First-principles data

compound & space group & system & functional & remark & result & experiment \\
\hline
In$_2$AlAs$_3$ & I-4m2 & -3.6% (110) biaxial strain & PBE+D3(BJ) & - & strain energy per atom 19.55 meV/atom; half-trace of the in-plane stress tensor (compression negative) -3.343 GPa & - \\
Co$_4$NiSi$_{10}$ & I4/m & under biaxial strain of -2.25% in the (001) plane, other dimensions fixed & GFN1-xTB (tight binding) & - & strain energy per atom 15.32 meV/atom; half-trace of the in-plane stress tensor (compression negative) -8.572 GPa & - \\
Ge$_2$O$_3$ & P2$_1$/c & - & MACE-MPA-0 (machine-learned potential) & - & formation energy -1.49 eV atom⁻¹ & - \\
KLaSn2O6 & P4/mmm & +1.5% biaxial strain in the (001) plane & r2SCAN+D3(BJ) & - & effective mass of electrons 0.20 m_e & - \\
LaSc$_2$S$_4$I & P4/mmm & uniaxial [100] strain of -3%, laterally clamped & PBEsol & doubtful & ⟨ε$_∞$⟩ 6.451; mean long-wavelength refractive index 2.540 & - \\
copper zinc tin selenide & I-42m & -2% axial strain in the [001] direction & PET-OMat-S (machine-learned potential) & - & strain energy per atom 1.158 meV/atom; σ (uniaxial, tension positive) -0.760 GPa & - \\
elemental manganese & Im-3m & - & SevenNet-0 (machine-learned potential) & not the ground state & volume 11.0 Å³ per atom & Mn (I-43m): volume = 12.20 Å³/atom (diffraction) \\
LiH$_2$OCl & Cmcm & +0.75% (100) biaxial strain & r²SCAN & without LO-TO splitting & highest-frequency Γ mode without LO–TO splitting 3526 1/cm & - \\
FeI2 & - & sheet, -1.2% biaxial strain in its plane & PW91 & - & net spin moment 1.33 μB per atom & - \\
HfTi$_2$Nb$_3$C$_5$N & Cm & sheared by +6.75% between the [001] and [010] axes & PBEsol & - & average nearest-neighbor distance ⟨d$_{NN}$⟩ 2.123 Å; minimum first-shell distance around N 2.102 Å; longest N–neighbour distance in the first coordination sphere 2.417 Å & - \\
Cd$_3$MgZn$_2$O$_6$ & P31m & - & PBEsol & - & minimum optical phonon frequency ω$_{min}$ at the Γ point (imaginary modes negative) 68.88 1/cm & - \\
Sr$_2$SnS$_4$ & Ama2 & +1% axial strain in the [100] direction & HSE06@PBE & - & computed band gap E$_g$ 3.54 eV & - \\
InSbSTe2 & - & sheet & LDA & doubtful: the gap is so narrow that the bands may be crossed or inverted & computed band gap E$_g$ 0.12 eV & - \\
NiZnTi$_2$O$_6$ & R3 & - & SevenNet-0 (machine-learned potential) & - & minimum optical phonon frequency ω$_{min}$ at the Γ point (imaginary modes negative) 125.8 1/cm & - \\
Al$_3$Ti$_3$C$_4$ & P3m1 & - & PBEsol & - & volume 12.2 Å³ per atom & - \\
TiSi$_3$O$_8$ & I-42d & I-4-ordered & rigid-ion Morse (force field) & - & energy relative to the P-4m2 ordering -9.722 meV/atom & - \\
anatase TiO2 & I41/amd & -1% biaxial strain in the (001) plane & LDA & - & minimum optical phonon frequency ω$_{min}$ at the Γ point (imaginary modes negative) 147.9 1/cm & - \\
CsKH6SnO6 & R3 & +2% biaxial strain in the (0001) plane & PBE & - & volume 12.4 Å³ per atom & - \\
Sc$_5$Al$_3$N$_8$ & R-3m & - & r²SCAN & - & formation energy -1.86 eV atom⁻¹ & - \\
CoNiRhAl & I-4m2 & - & PBE & doubtful: it includes the strain energy of another functional's geometry & formation energy -0.33 eV atom⁻¹ & - \\
NiCu$_4$ & C2/m & -3% (001) biaxial strain & PBE & - & unit-cell parameter a 8.196 Å; b lattice parameter 2.474 Å; c-axis lattice parameter 6.303 Å; ρ$_{calc}$ 9.113 g/cm^3; average nearest-neighbor distance ⟨d$_{NN}$⟩ 2.465 Å; minimum first-shell distance around Ni 2.474 Å & - \\
KTlCl$_2$ & P-3m1 & - & PBE & - & harmonic mean of the directional hole effective masses 1.216 m_e; polycrystalline shear modulus in the Voigt-Reuss-Hill approximation 8.12 GPa; VRH-averaged elastic modulus E 21.68 GPa; elastic constant C$_{11}$ 27.72 GPa; elastic constant C$_{12}$ 17.61 GPa & - \\
CdAl & R-3m & - & PW91 & - & volume 20.1 Å³ per atom & - \\
Rb$_6$BiAs & P4/mmm & pressure: 1.5 GPa & PBE+D3 & - & effective mass of electrons 0.10 m_e & - \\